Simulation summary

Q: What does DFT-PBEsol give for the (111) face of bcc iron (Im-3m, cubic) (8.9 Å slab)?
A: The work function is 4.1 eV.
Experiment gives it a work function of 4.81 eV ((111) face).

Q: What does PBE+D3(BJ) give for a sheet of NiCrO₄ (nickel chromate) (C2/m, monoclinic) (1L)?
A: The work function is 7.3 eV.

Task: estimate the DFT-PBE result for the (010) face of GaAlSb₂ (Cm, monoclinic) (8.2 Å slab).
Answer: work function 4.4 eV

Q: What does DFT (r2SCAN) give for the (0001) face of rhombohedral nickel subsulfide (9.5 Å slab)?
A: The work function is 5.3 eV.

Q: What does r2SCAN+rVV10 give for the (001) surface of FeTi2S4 (C2/m) (10.0 Å film) (remark: doubtful)?
A: The work function is 5.1 eV.

Q: What does DFT (LDA) give for a sheet of SrHfTe6 (Amm2) (1 layer) (remark: doubtful)?
A: The work function is 4.7 eV.

Q: What does revPBE give for the (10-11) face of trigonal tellurium (P3₁21, trigonal) (8.4 Å slab)?
A: The work function is 5.1 eV.
Experimentally, Te (P3121) has a work function of 4.7 eV (polycrystal, preferred literature value).

Task: estimate the DFT-PBE result for the (110) face of NbFeSb (niobium iron antimonide) (F-43m, cubic) (12.6 Å slab) (remark: doubtful).
Answer: work function 4.1 eV

Task: estimate the DFT (LDA) result for a P substitutional on S (PS) (3-fold site) in a sheet of Bi₂S₃ (bismuth sulfide) (8.33% P doping) (remark: doubtful).
Answer: work function 6.4 eV

Q: What does DFT-PBE give for the (111) face of CaF2-type nickel disilicide (9.3 Å slab)?
A: The work function is 4.6 eV.
Experimentally, NiSi2 (Fm-3m) has a work function of 5.03 eV.

Task: estimate the DFT-PBEsol result for the (10-10) face of α-yttrium (9.3 Å slab).
Answer: work function 3.4 eV
In experiments on Y (P63/mmc), the work function is 3.1 eV (photoelectric measurement).

Q: What does DFT-PBEsol give for the (110) face of L10 NiFe (P4/mmm, tetragonal) (8.7 Å slab)?
A: The work function is 4.7 eV.

Task: estimate the DFT-PBE result for the (110) face of Hf₃TiC₂N₂ (P4mm, tetragonal) (4.5 Å slab).
Answer: work function 2.7 eV

Q: What does DFT-PBE give for the (010) face of CuSn₄ (Ccce, orthorhombic) (12.1 Å slab)?
A: The work function is 3.9 eV.

Task: estimate the DFT-PBE result for a (001) film of PbS (lead sulfide) (~15 Å thick, outermost Pb replaced by Zn).
Answer: work function 5.4 eV

Task: estimate the DFT-PBEsol result for the (110) face of CoNiSi₄ (I4₁/amd, tetragonal) (5.7 Å slab).
Answer: work function 4.9 eV

Task: estimate the DFT (LDA) result for the (010) face of Hf₄CN (Cmmm, orthorhombic) (7.6 Å slab).
Answer: work function 3.0 eV

Task: estimate the revPBE result for a (001) film of AuO2 (about 7 Å thick, with Ag for the outermost Au).
Answer: work function 6.3 eV

Q: What does DFT (LDA) give for the (001) face of Mo (molybdenum) (Im-3m, cubic) (6.3 Å slab)?
A: The work function is 4.2 eV.
In the lab, it shows a work function of 4.53 eV (bcc, single crystal, (001) face).

Q: What does DFT-PBEsol give for the (110) surface of TaZrCN (P4/mmm) (6.7 Å film)?
A: The work function is 3.0 eV.

Q: What does DFT-PBE give for the (110) face of Mn₂NiZn (P4/mmm, tetragonal) (8.2 Å slab)?
A: The work function is 4.1 eV.

Q: What does DFT (LDA) give for the (110) surface of SnGeSb2 (I-42d) (5.7 Å film)?
A: The work function is 4.6 eV.

Q: What does rev-vdW-DF2 give for a sheet of CuSnO₂ (P4mm, tetragonal) (thickness of 3 layers) (remark: doubtful)?
A: The work function is 5.4 eV.

Task: estimate the WC result for the (001) face of rutile nickel fluoride (P4₂/mnm, tetragonal) (4.6 Å slab) (remark: doubtful).
Answer: work function 5.1 eV

Q: What does DFT (r2SCAN) give for a (111) film of Ru (ruthenium) (thickness ≈ 11 Å)?
A: The work function is 5.0 eV.

Task: estimate the DFT-PBE result for the (11-20) face of WSiC₂ (R3m, rhombohedral) (4.7 Å slab).
Answer: work function 4.6 eV

Q: What does DFT (r2SCAN) give for the (10-10) face of 211 MAX phase Nb₂AlC (10.8 Å slab)?
A: The work function is 4.1 eV.

Task: estimate the DFT (LDA) result for a sheet of GeSb₂Se₄ (R3m, rhombohedral) (1L) (remark: doubtful).
Answer: work function 5.1 eV

Task: estimate the DFT (r2SCAN) result for the (11-20) face of PdTeSe (P3m1, trigonal) (7.9 Å slab).
Answer: work function 4.7 eV

Q: What does rev-vdW-DF2 give for a sheet of InSbTe₃ (R3m, rhombohedral) (thickness of 3 layers) (remark: doubtful)?
A: The work function is 5.3 eV.

Task: estimate the DFT-PBEsol result for a (110) film of TaNb3 (about 12 Å thick, with W for the outermost Nb).
Answer: work function 4.8 eV

Q: What does WC give for a (100) film of VO₂ (vanadium dioxide) (thickness ≈ 11 Å)?
A: The work function is 5.7 eV.